As measured, IO7Sb5 (P21/c) has an optical gap of 3.3 eV (2MC, single crystal, 298 K, optical absorption edge). With r²SCAN0, we obtain for 2MC-IO7Sb5 a calculated E_g of 4.66 eV.
In experiments on AgGaSe2 (I-42d), the static permittivity is 8.94 (in the basal plane, 300 K, infrared). With r2SCAN, we obtain for chalcopyrite AgGaSe2 a static dielectric constant κ of 10.6.
In experiments on SY (Fm-3m), the longitudinal speed of sound is 5.79 km/s (from the elastic constants, on a single crystal), the transverse speed of sound is 3.181 km/s (single crystal, isotropic average of ultrasonic single-crystal elastic constants) and the Debye temperature is 370 K (from elastic constants, calculated from measured sound velocities, sound velocity). Calculations on NaCl-type SY with revPBE yield a sound velocity, longitudinal of 5.56 km/s, a shear-wave speed of 2.97 km/s and a T_D of 336 K.
As measured, OSn (P4/nmm) has a formation enthalpy of -280.7 kJ/mol (298 K). With PBE, we obtain for α-OSn (P4/nmm) a formation energy from the elements of -1.26 eV/atom.
Measurements on LuNi (Pnma) find a formation enthalpy of -94.59 kJ/mol (powder, high-temperature direct synthesis calorimetry). With rVV10, we obtain for orthorhombic LuNi intermetallic (Pnma) a formation energy from the elements of -0.51 eV/atom.
With PBE+D3, we obtain for NaBO2 (R-3c) a calculated E_g of 4.31 eV.
Experiment gives MnO3Tb (Pnma) a = 5.831, b = 7.403, c = 5.297 Å (diffraction, on the paper's own axes). Calculations on o-MnO3Tb with rVV10 yield a lattice parameter a of 5.941 Å, a b lattice parameter of 7.413 Å and a c-axis lattice parameter of 5.315 Å.
With MS2, we obtain for Tl4Nb2S11 (P-1) a lattice parameter a of 7.909 Å, a b lattice parameter of 9.015 Å, a c-axis lattice parameter of 13.226 Å, a lattice angle α of 72.62 degrees, a β angle of 89.20 degrees and a unit cell angle ∠(a, b) of 85.17 degrees.
In the lab, Bi12O20Ti (I23) shows a C11 of 125 GPa (295 K) and a C12 of 26 GPa (295 K, piezoelectric resonance). Calculations on sillenite Bi12O20Ti with HSEsol yield a shear modulus (isotropic average) of 34.3 GPa, an orientation-averaged Young's modulus of 87.3 GPa, an isotropic Poisson ratio ν of 0.275, an elastic stiffness constant C11 of 135 GPa, an elastic stiffness constant C12 of 29.3 GPa and an elastic stiffness constant C13 of 29.3 GPa.
In experiments on Ba (Im-3m), the volume is 63.44 Å³/atom (300 K, diffraction). Calculations on cubic Ba (Im-3m) with SCAN yield a V/N of 64.6 Å³ per atom.
Calculations on α-FeP4 (P21/c) with HSE06+D3 yield a formation energy from the elements of -0.39 eV/atom.
Experiment gives Sb (R-3m) a bulk modulus of 40.4 GPa (piston-cylinder compression). Calculations on gray antimony (Sb) with vdW-DF-cx yield an incompressibility of 43 GPa.